First-principles data

crystal, symmetry, measured, method, calculated band-gap energy [eV]
K2PdCl4 (potassium palladium chloride), No. 123, "optical gap = 1.83 eV (single crystal, 8 K, optical absorption)", GGA-PBEsol, 1.4
SnSi5C4Ge2, No. 156, -, HSEsol, 0.0
Co4CdInGe4 (cobalt cadmium indium germanide), No. 12, -, HISS, 0.0
InGaScAsS3, Cm, -, DSH, 1.9